Within HSE06, the (11-20) surface of ordered Cd0.4Hg0.6S0.4Te0.6 (R3m, No. 160) (6.6 Å thin film) is found to have a calculated smallest direct gap of 1.710 eV.
BaZnSe2 (P42/m) was studied in PBEsol, where its calculated smallest direct gap equals 2.065 eV.
Within HSE06, the (001) surface of Tl2CdGeS4 (I-42m, No. 121) (9.7 Å thin film) is found to have a calculated smallest direct gap of 0.472 eV.
Within TASK, a sheet of NiSe2 (P-3m1) (1 layer) is found to have a calculated smallest direct gap of 1.003 eV.
The (100) surface of Cs2AgCuBr6 (I4/mmm, No. 139) (3.7 Å thin film) was studied in r2SCAN, where its calculated smallest direct gap equals 0.424 eV.
Within SCAN+rVV10, a film with its surfaces parallel to the (100) planes of Fr2SnI4 (≈12-Å-thick layer with the outermost I substituted by Br, indices in the ordered crystal's lattice basis) is found to have a calculated smallest direct gap of 1.658 eV.
Within HSE12, the (100) surface of ordered In0.5Al0.5Se (I4/mcm, No. 140) (4.1 Å thin film) is found to have a calculated smallest direct gap of 0.630 eV.
Within r2SCAN, the (010) surface of RbHg2InTe4 (I222, No. 23) (4.4 Å thin film) is found to have a calculated smallest direct gap of 2.537 eV.
The (11-20) surface of CdAl4As4Se (R3m, No. 160) (4.0 Å thin film) was studied in N12-SX, where its calculated smallest direct gap equals 2.812 eV.
The (100) surface of Ca4PbTe5 (I4/mmm, No. 139) (9.0 Å thin film) was studied in HSE12, where its calculated smallest direct gap equals 2.117 eV.
The (11-20) surface of potassium tantalum oxide (R-3, No. 148) (8.1 Å thin film) was studied in HISS, where its calculated smallest direct gap equals 6.635 eV. Experiment gives bulk KTaO3 (Pm-3m) a smallest direct gap of 4.35 eV (single crystal, spectroscopic ellipsometry).
The (010) surface of dimagnesium tricarbide (C2/m, No. 12) (7.0 Å thin film) was studied in N12, where its calculated smallest direct gap equals 1.782 eV.
BaCa2Br6 (P-31m, No. 162) was studied in HSEsol, where its calculated smallest direct gap equals 5.749 eV.
The (010) surface of ordered Hg0.4Zn0.6Se0.8Te0.2 (Imm2, No. 44) (6.3 Å thin film) was studied in PBEsol, where its calculated smallest direct gap equals 0.595 eV.
Within HISS, the (110) surface of germanium oxide (C2/m, No. 12) (11.3 Å thin film) is found to have a calculated smallest direct gap of 4.585 eV. Experimentally, bulk GeO2 (rutile, P42/mnm) has a band gap of 4.6 eV.
Within HSE06, the (001) surface of FeSeS (P213, No. 198) (8.3 Å thin film) is found to have a calculated smallest direct gap of 2.463 eV.